When IrAu<sub>2</sub>Zn<sub>6</sub> (space group No. 12) is calculated with DFT (r2SCAN), the energy of formation is -0.2 eV/atom.

When As substituting for Sb (next to 4 Ca and 8 Sb) in CaSb2 (space group Fddd) (1 in 16) is calculated with rev-vdW-DF2 (remark: doubtful), the density of states within about 0.4 eV of the Fermi level is 0.310 states/eV per atom.

We ran rVV10 on Nb<sub>2</sub>MoS<sub>5</sub>Se (space group No. 8) and found that its volume is 20 Å³/atom.

When a (100)-cut slab of MnCo<sub>4</sub>Ni<sub>4</sub> (thickness: approx. 11 Å, indexing: ordered cell, substitution: Fe for outermost Ni) is calculated with DFT-PBEsol, the work function is 4.2 eV.

We ran hybrid DFT (HSE06) on a neutral N vacancy (V<sub>N</sub>) (site 1 of 4) in ScInAl<sub>2</sub>N<sub>4</sub> (space group No. 25) (32-atom simulation cell) and found that its calculated widest gap near the Fermi level is 1.935 eV and its calculated gap between filled and empty levels is 0.000 eV.

We ran DFT (LDA) on the Ni<sub>5</sub>Cu<sub>6</sub>(100) surface (space group No. 12) (12.2 Å thin film) and found that its density of states within about 0.2 eV of the Fermi level is 1.290 states/eV per atom.

We ran WC on the BaIrRhSi<sub>2</sub>(100) surface (space group No. 119) (4.1 Å thin film) and found that its density of states within about 0.2 eV of the Fermi level is 0.517 states/eV per atom.

We ran DFT-PBEsol on a (010)-cut slab of silicon disulfide (roughly 12 angstroms thick) and found that its electron affinity is 4.1 eV.

We ran r2SCAN+D3(BJ) on Ta2AgF12 (space group P-1) and found that its density of states within about 0.4 eV of the Fermi level is 0.195 states/eV per atom.

When a 2D form of Zr<sub>3</sub>NbSe<sub>8</sub> (space group No. 166) (thickness 1 layer) is calculated with PET-OMat-S (machine-learned potential) (remark: doubtful: it includes the strain energy of another functional's geometry), the energy of formation is -1.2 eV/atom.

When Au incorporated on the Rh sublattice (Au<sub>Rh</sub>) in ZrRhPdNi (space group No. 47) (1/8 substitution) is calculated with DFT-PBEsol, the density of states within about 0.4 eV of the Fermi level is 0.749 states/eV per atom and the largest spin moment on one atom is 0.000 μB.

When Ni6Au2SnPb11 (space group Pm) is calculated with DFT-PBEsol, the calculated band gap is 0.0 eV.

We ran r2SCAN+D3(BJ) on I incorporated on the Te sublattice (I<sub>Te</sub>) (site 1 of 3) in Ag<sub>2</sub>SnTe<sub>3</sub> (space group No. 43) (1/12 substitution) and found that its substitution energy is 0.2 eV.

We ran hybrid DFT (HSE06) on Ba<sub>2</sub>VSe<sub>4</sub> (space group No. 11) and found that its largest spin moment on one atom is 1.096 μB.

We ran DFT (r2SCAN) on neutral Mo on the Hf site (Mo<sub>Hf</sub>) in HfMoSb (space group No. 139) (30-atom simulation cell) and found that its density of states within about 0.4 eV of the Fermi level is 0.407 states/eV per atom.

We ran DFT (r2SCAN) on SrLaNiO<sub>4</sub> (space group No. 63) and found that its density of states within about 0.4 eV of the Fermi level is 0.157 states/eV per atom.

We ran r2SCAN+SOC on the (10-10) surface of Sc2Au3In (space group P-3m1) (8.2 Å film) and found that its density of states within about 0.2 eV of the Fermi level is 0.536 states/eV per atom.

When Bi incorporated on the Ta sublattice (Bi<sub>Ta</sub>) in trirutile zinc tantalate (1/8 substitution) is calculated with PET-OMat-S+D3(BJ) (machine-learned potential), the substitution energy is 7.4 eV.

When Sn incorporated on the Mg sublattice (Sn<sub>Mg</sub>) (8-fold site) in Mg<sub>4</sub>Ag<sub>3</sub>Ga (space group No. 123) (1/16 substitution) is calculated with DFT-PBEsol (remark: doubtful), the substitution energy is 0.5 eV.

We ran DFT-PBEsol on the (100) surface of CdZn4S3Se2 (space group I-4m2) (7.8 Å film) and found that its ionization energy is 5.5 eV.

We ran vdW-DF-cx on Pd substituting for Cu in TaRuNiCu (space group Pmmm) (1 in 8) and found that its density of states within about 0.4 eV of the Fermi level is 0.309 states/eV per atom.

Experimentally, BeSiN2 (Pna21) has a volume of 8.36 Å³/atom (diffraction). We ran DFT-PBEsol on wurtzite-derived beryllium silicon nitride and found that its volume is 8 Å³/atom.

We ran hybrid DFT (HSE06) on the BaAgSbSe<sub>3</sub>(010) surface (space group No. 11) (4.2 Å thin film) (remark: doubtful: it includes the strain energy of another functional's geometry) and found that its surface energy is 0.3 J/m2.

When a neutral Nb vacancy (V<sub>Nb</sub>) (14-fold site) in Ti<sub>4</sub>Nb<sub>3</sub>Pt<sub>2</sub> (space group No. 164) (supercell size: 36 atoms, reference: pure elements) is calculated with DFT-PBEsol, the defect formation energy is 2.2 eV.